[PBEsol] orthorhombic SnFeAg₂SeS₃ (Pmn2₁) (remark: not the ground state): ρ = 5.172 g/cc, average nearest-neighbor distance = 2.349 Å, lattice parameter along the a axis = 7.781 Å, b = 7.002 Å, unit-cell edge length c = 6.663 Å, average nearest-neighbor distance around Se (CN = 4) = 2.558 Å
[PBEsol] tetragonal Al₆Co₂Pt₂RhRu (I4mm): ρ = 9.372 g/cc, average nearest-neighbor distance = 2.527 Å, lattice parameter along the a axis = 4.224 Å, unit-cell edge length c = 17.36 Å, average nearest-neighbor distance around Ru (CN = 14) = 2.731 Å, average nearest-neighbor distance around Rh (CN = 14) = 2.733 Å
[r2SCAN] orthorhombic ZrPbSe₃ (Pnma): ρ = 6.339 g/cc, average nearest-neighbor distance = 2.713 Å, lattice parameter along the a axis = 9.688 Å, b = 3.943 Å, unit-cell edge length c = 14.68 Å, average nearest-neighbor distance around Pb (CN = 8) = 3.378 Å
[HSE06] orthorhombic Pb₂Cs₄Cl₄I₃Br (Amm2): ρ = 4.117 g/cc, average nearest-neighbor distance = 3.212 Å, lattice parameter along the a axis = 8.078 Å, b = 8.079 Å, unit-cell edge length c = 19.14 Å, average nearest-neighbor distance for bromine atoms = 2.975 Å
[r2SCAN] monoclinic BaHBrCl (Pm): ρ = 3.887 g/cc, average nearest-neighbor distance = 2.510 Å, lattice parameter along the a axis = 5.324 Å, b = 5.373 Å, unit-cell edge length c = 7.577 Å, angle β between the conventional lattice vectors a and c = 90.77 deg
[PBEsol] rhombohedral Zn₇Ti₆ (R3̄m): ρ = 6.445 g/cc, average nearest-neighbor distance = 2.562 Å, lattice parameter along the a axis = 4.962 Å, unit-cell edge length c = 27.00 Å, average nearest-neighbor distance around Ti (CN = 14) = 2.917 Å
[PBEsol] tetragonal Co₅Sb₄ (I4/m): ρ = 8.718 g/cc, average nearest-neighbor distance = 2.490 Å, lattice parameter along the a axis = 9.117 Å, unit-cell edge length c = 3.583 Å, average nearest-neighbor distance around Co (CN = 9) = 2.535 Å
[r2SCAN] orthorhombic GaCo₄VMn₂ (Amm2) (remark: doubtful): ρ = 8.227 g/cc, average nearest-neighbor distance = 2.456 Å, lattice parameter along the a axis = 5.725 Å, b = 5.766 Å, unit-cell edge length c = 11.40 Å, average nearest-neighbor distance around Mn (CN = 8) = 2.484 Å
[PBEsol] tetragonal Al₂Co₄NbTi (P4/mmm): ρ = 7.221 g/cc, average nearest-neighbor distance = 2.520 Å, average nearest-neighbor distance around Ti (CN = 8) = 2.516 Å, average nearest-neighbor distance around Nb (CN = 8) = 2.532 Å
[r2SCAN] tetragonal Ta₄La₂Si₃GeC₂ (I4mm): ρ = 9.227 g/cc, average nearest-neighbor distance = 2.367 Å, lattice parameter along the a axis = 6.086 Å, unit-cell edge length c = 11.49 Å, average nearest-neighbor distance around Si (CN = 5) = 2.646 Å, average nearest-neighbor distance around Ge (CN = 5) = 2.696 Å
[r2SCAN] tetragonal Ir₂Cr₂TiHf₃ (I4mm) (remark: doubtful): ρ = 13.55 g/cc, average nearest-neighbor distance = 2.752 Å, lattice parameter along the a axis = 4.511 Å, unit-cell edge length c = 12.90 Å, average nearest-neighbor distance around Hf (CN = 14) = 2.962 Å, average nearest-neighbor distance around Ti (CN = 14) = 2.943 Å
[HSE06] tetragonal Bi₃Mg₄Rb₄As (I4mm): ρ = 4.587 g/cc, average nearest-neighbor distance = 3.129 Å, lattice parameter along the a axis = 6.910 Å, unit-cell edge length c = 17.30 Å, average nearest-neighbor distance around As (CN = 4) = 2.749 Å, average nearest-neighbor distance around Bi (CN = 4) = 2.995 Å
[r2SCAN] monoclinic Bi₃Pt₄SbSe₄ (Cm): ρ = 10.85 g/cc, average nearest-neighbor distance = 2.635 Å, lattice parameter along the a axis = 10.57 Å, b = 8.244 Å, unit-cell edge length c = 8.302 Å, angle β between the conventional lattice vectors a and c = 128.7 deg
[r2SCAN] orthorhombic In₂AlPdRh₂Zr₃ (Amm2): ρ = 8.401 g/cc, average nearest-neighbor distance = 2.672 Å, lattice parameter along the a axis = 3.434 Å, b = 13.07 Å, unit-cell edge length c = 7.421 Å, average nearest-neighbor distance around Al (CN = 4) = 2.587 Å
[r2SCAN+D3(BJ)] monoclinic LaCaBaN₂ (P2/m): ρ = 4.610 g/cc, average nearest-neighbor distance = 2.530 Å, lattice parameter along the a axis = 6.511 Å, b = 3.749 Å, unit-cell edge length c = 10.27 Å, angle β between the conventional lattice vectors a and c = 98.23 deg
[HSE06] orthorhombic KRb₃C₄O₄ (Amm2): ρ = 3.052 g/cc, average nearest-neighbor distance = 1.763 Å, lattice parameter along the a axis = 5.830 Å, b = 5.831 Å, unit-cell edge length c = 13.04 Å, average nearest-neighbor distance around K (CN = 9) = 3.010 Å
[r2SCAN] NbPdGe (Pnma): ρ = 9.488 g/cc, average nearest-neighbor distance = 2.544 Å, lattice parameter along the a axis = 6.563 Å, b = 3.800 Å, unit-cell edge length c = 7.635 Å, average nearest-neighbor distance around Ge (CN = 9) = 2.641 Å
[r2SCAN] Zr3VN4 (Pm-3m) (remark: not the ground state): ρ = 6.816 g/cc, average nearest-neighbor distance = 2.263 Å, lattice parameter along the a axis = 4.526 Å, average nearest-neighbor distance around Zr (CN = 6) = 2.263 Å, average nearest-neighbor distance around V (CN = 6) = 2.263 Å
[r2SCAN] trigonal GaSc₂F₉ (P3̄m1): ρ = 2.968 g/cc, lattice parameter along the a axis = 5.585 Å, unit-cell edge length c = 6.848 Å, average nearest-neighbor distance around Sc (CN = 6) = 2.017 Å
[r2SCAN] Ba3Sr3SnPb2Ge3 (C2): ρ = 5.645 g/cc, average nearest-neighbor distance = 3.159 Å, lattice parameter along the a axis = 10.31 Å, b = 12.24 Å, unit-cell edge length c = 6.790 Å, angle β between the conventional lattice vectors a and c = 101.7 deg
[r2SCAN] LaNi2SbC (Cmcm): ρ = 7.636 g/cc, average nearest-neighbor distance = 2.135 Å, lattice parameter along the a axis = 4.107 Å, b = 12.01 Å, unit-cell edge length c = 6.883 Å, average nearest-neighbor distance around C (CN = 2) = 1.768 Å
[r2SCAN] monoclinic ordered HfTe₀.₇₅Se₀.₂₅ (C2): ρ = 10.89 g/cc, average nearest-neighbor distance = 2.811 Å, lattice parameter along the a axis = 5.274 Å, b = 12.90 Å, unit-cell edge length c = 5.270 Å, angle β between the conventional lattice vectors a and c = 90.03 deg
[PBEsol] Rb2KNaCu2As2 (Pm): ρ = 3.844 g/cc, average nearest-neighbor distance = 2.822 Å, lattice parameter along the a axis = 6.279 Å, b = 5.739 Å, unit-cell edge length c = 6.325 Å, angle β between the conventional lattice vectors a and c = 104.9 deg
[r2SCAN] monoclinic AgCuPt₃Ti (Pm): ρ = 14.99 g/cc, average nearest-neighbor distance = 2.686 Å, average nearest-neighbor distance around Ag (CN = 12) = 2.784 Å, average nearest-neighbor distance around Cu (CN = 12) = 2.752 Å
[PBEsol] monoclinic Pt₃Pd₃Co₄Fe₂ (Cm): ρ = 13.25 g/cc, average nearest-neighbor distance = 2.497 Å, lattice parameter along the a axis = 25.68 Å, b = 2.669 Å, unit-cell edge length c = 4.644 Å, angle β between the conventional lattice vectors a and c = 99.76 deg
[r2SCAN] trigonal Ag₂Pt₄Se₃S₃ (P3m1): ρ = 9.310 g/cc, average nearest-neighbor distance = 2.457 Å, lattice parameter along the a axis = 7.257 Å, unit-cell edge length c = 5.198 Å, average nearest-neighbor distance around Se (CN = 3) = 2.468 Å, average nearest-neighbor distance around S (CN = 3) = 2.383 Å
[r2SCAN+rVV10] monoclinic PtNiO₄ (P2/m): ρ = 8.302 g/cc, average nearest-neighbor distance = 1.909 Å, average nearest-neighbor distance around Ni (CN = 6) = 1.898 Å, average nearest-neighbor distance around Pt (CN = 6) = 2.011 Å
[HSE06+D3] Zr3TiSe8 (R-3m): ρ = 5.098 g/cc, average nearest-neighbor distance = 2.614 Å, lattice parameter along the a axis = 7.444 Å, unit-cell edge length c = 19.41 Å, average nearest-neighbor distance around Zr (CN = 6) = 2.674 Å
[HSE06] powellite (MoCaO₄): ρ = 4.210 g/cc, average nearest-neighbor distance = 1.881 Å, lattice parameter along the a axis = 5.247 Å, unit-cell edge length c = 11.46 Å, average nearest-neighbor distance around Ca (CN = 8) = 2.477 Å [measured: density 4.35 g/cm³, a = 5.222, c = 11.425 Å (diffraction)]
[r2SCAN+D3(BJ)] monoclinic Mo₂Nb₂S₇Se (Cm): ρ = 4.972 g/cc, average nearest-neighbor distance = 2.428 Å, lattice parameter along the a axis = 25.09 Å, b = 3.276 Å, unit-cell edge length c = 5.678 Å, angle β between the conventional lattice vectors a and c = 102.9 deg
[HSE06+D3] monoclinic PtTiHf₂S₈ (P2/m): ρ = 5.657 g/cc, average nearest-neighbor distance = 2.457 Å, lattice parameter along the a axis = 6.095 Å, b = 3.540 Å, unit-cell edge length c = 11.65 Å, angle β between the conventional lattice vectors a and c = 90.27 deg
[HSE06] CsRbLi2Cd2Te4 (C222): ρ = 4.757 g/cc, average nearest-neighbor distance = 3.082 Å, lattice parameter along the a axis = 6.560 Å, b = 15.70 Å, unit-cell edge length c = 6.558 Å, average nearest-neighbor distance around Cs (CN = 8) = 3.978 Å